{"formula": "orthorhombic TaRh", "sg": "No. 51", "xc": "HISS", "volume [Å³/atom]": 15.5}
{"formula": "monoclinic CsRbHOI", "sg": "No. 8", "xc": "r2SCAN meta-GGA", "volume [Å³/atom]": 33.0}
{"formula": "Cd2ScGe", "sg": "P4/mmm", "xc": "DFT-LDA", "volume [Å³/atom]": 18.9}
{"formula": "tetragonal Y₂ScInN₄", "sg": "No. 123", "case": "-1.5% biaxial strain parallel to (001)", "xc": "HSE06 hybrid DFT", "volume [Å³/atom]": 13.1}
{"formula": "orthorhombic V₂AlZn₅", "sg": "No. 21", "xc": "PET-OMat-S (machine-learned potential)", "volume [Å³/atom]": 14.7}
{"formula": "tetragonal LiCa₂BiO", "sg": "No. 123", "xc": "DFT (PBEsol)", "volume [Å³/atom]": 20.0}
{"formula": "hexagonal HgCdSSe", "sg": "No. 186", "xc": "SCAN", "volume [Å³/atom]": 27.2}
{"formula": "cubic ZrRu₃C", "sg": "No. 221", "xc": "DFT (PBEsol)", "volume [Å³/atom]": 13.3}
{"formula": "rhombohedral HfNb₂Si₂C₅", "sg": "No. 160", "xc": "DFT (PBEsol)", "volume [Å³/atom]": 12.8}
{"formula": "orthorhombic RuPtCuAl₃", "sg": "No. 38", "xc": "r2SCAN+SOC", "volume [Å³/atom]": 13.8}
{"formula": "cubic platinum digermanide", "sg": "No. 225", "measured": "PtGe2 (Pnnm): volume 17.39 Å³/atom (diffraction)", "xc": "HSE06 hybrid DFT", "volume [Å³/atom]": 18.0}
{"formula": "orthorhombic Fe₅Ga", "sg": "No. 65", "xc": "HSE06 hybrid DFT", "remark": "doubtful", "volume [Å³/atom]": 12.7}
{"formula": "tetragonal LaNi₂As₂", "sg": "No. 139", "case": "+0.75% biaxial strain parallel to (001)", "xc": "PET-MAD-S 1.6 (machine-learned potential)", "volume [Å³/atom]": 17.4}
{"formula": "hexagonal cadmium(II) sulfide", "case": "pressurized to 3 GPa", "measured": "CdS (P63mc) at ambient pressure: volume 25.12 Å³/atom (diffraction)", "xc": "PET-OMat-S (machine-learned potential)", "volume [Å³/atom]": 24.9}
{"formula": "tetragonal InAlSb₂", "sg": "No. 115", "case": "pressurized to 2 GPa", "xc": "DFT-LDA", "volume [Å³/atom]": 30.1}
{"formula": "hexagonal In₃PAs₂", "sg": "No. 186", "xc": "GFN1-xTB (tight binding)", "volume [Å³/atom]": 27.5}
{"formula": "tetragonal Cu₂InGaTe₄", "sg": "No. 121", "case": "+1.5% biaxial strain parallel to (001)", "xc": "DFT-LDA", "volume [Å³/atom]": 28.2}
{"formula": "zircon-type LuPO4", "sg": "I41/amd", "case": "at 4 GPa", "measured": "LuPO4 (I41/amd) at ambient pressure: volume 11.44 Å³/atom (298 K, diffraction)", "xc": "r2SCAN meta-GGA", "volume [Å³/atom]": 11.2}
{"formula": "hexagonal Ba₄Cu₃Au", "sg": "No. 187", "xc": "DFT (PBEsol)", "volume [Å³/atom]": 34.9}
{"formula": "MgZnSn2As4", "sg": "I-4", "xc": "r2SCAN+SOC", "volume [Å³/atom]": 26.4}
{"formula": "rhombohedral Rh₄Sb₃AsSe₄", "sg": "No. 146", "xc": "r2SCAN+SOC", "volume [Å³/atom]": 19.5}
{"formula": "inverse perovskite Ca₃SnO", "case": "-0.75% biaxial strain parallel to (111)", "measured": "unstrained Ca3SnO (Pm-3m): volume 22.59 Å³/atom (diffraction)", "xc": "rSCAN", "volume [Å³/atom]": 22.1}
{"formula": "tetragonal Pd₅Au", "sg": "No. 123", "xc": "HSE06 hybrid DFT", "remark": "doubtful: it relaxed to a cell whose proportions differ from the given one's by over 8%", "volume [Å³/atom]": 15.4}
{"formula": "tetragonal YNi₂GeP", "sg": "No. 107", "xc": "DFT-LDA", "volume [Å³/atom]": 14.2}